- Sr$_{2}$LaFe$_{2}$RuO$_{9}$ in P$\bar{3}$m1: r2SCAN+rVV10 net magnetization 0.75 μB/atom
- SrCaAsCl in R3m: TASK CBM effective mass 0.50 m_e
- MgZn3S2Te2 in C2, +1.6% uniaxial strain along [100], other dimensions held: DFT (r2SCAN) lowest zone-center optical phonon frequency (negative if imaginary) 70.13 cm-1
- ordered Sn$_{0.5}$Ge$_{0.4}$Si$_{0.1}$ in Imm2: DFT (r2SCAN) cell volume per atom 28.4 Å^3/atom
- GaAl$_{3}$As$_{2}$PSb in Cm: hybrid DFT (HSE06) heat of formation -0.49 eV/atom
- rutile tin dioxide in P4$_{2}$/mnm, -1% biaxial strain in the (100) plane: optB88-vdW computed minimum direct energy gap 0.850 eV [experimental value: unstrained SnO2 (P42/mnm): band gap = 3.62 eV (300 K)]
- Al$_{2}$BP$_{3}$ in P3m1, at 3 GPa: AM05 cell volume per atom 17.1 Å^3/atom
- Na$_{2}$RbRhCl$_{6}$ in R3: r2SCAN+D3(BJ) computed bandgap 2.19 eV
- AuInAg in R$\bar{3}$m: DFT (r2SCAN) lowest zone-center optical phonon frequency (negative if imaginary) 15.53 cm-1
- In$_{2}$B$_{4}$As$_{3}$Sb$_{3}$ in P3m1: PET-MAD-S 1.6 (machine-learned potential) bulk elastic modulus 81 GPa
- BaSnF6 in R-3: hybrid DFT (HSE06) computed bandgap 7.72 eV
- Ta$_{8}$In in I4/mmm: DFT (PBEsol) cell volume per atom 18.0 Å^3/atom
- rock-salt tin selenide in Fm$\bar{3}$m, +1.2% uniaxial strain along [110]: DFT (r2SCAN) cell volume per atom 27.3 Å^3/atom [experimental value: unstrained SnSe (Fm-3m): volume = 27.27 Å³/atom (diffraction)]
- SrGe2BrCl5 in Cm: SCAN+rVV10 hole effective mass (harmonic mean over directions) 1.461 m_e
- Ir$_{5}$Ni in P4/mmm, +2% biaxial strain in the (110) plane, other dimensions held: hybrid DFT (HSE06) computed bandgap 0.00 eV
- Si$_{3}$C in P31m: DFT (r2SCAN) shear modulus (VRH average) 104.3 GPa, VRH Young's modulus 250.8 GPa, Γ-point frequency of the computational cell's topmost phonon branch 819.3 cm-1, mixing energy relative to Si and C in the P63/mmc structure 50.16 meV per atom, Poisson's ratio (Voigt–Reuss–Hill average) 0.202, Vickers hardness H$_{V}$ from an empirical formula 15.75 GPa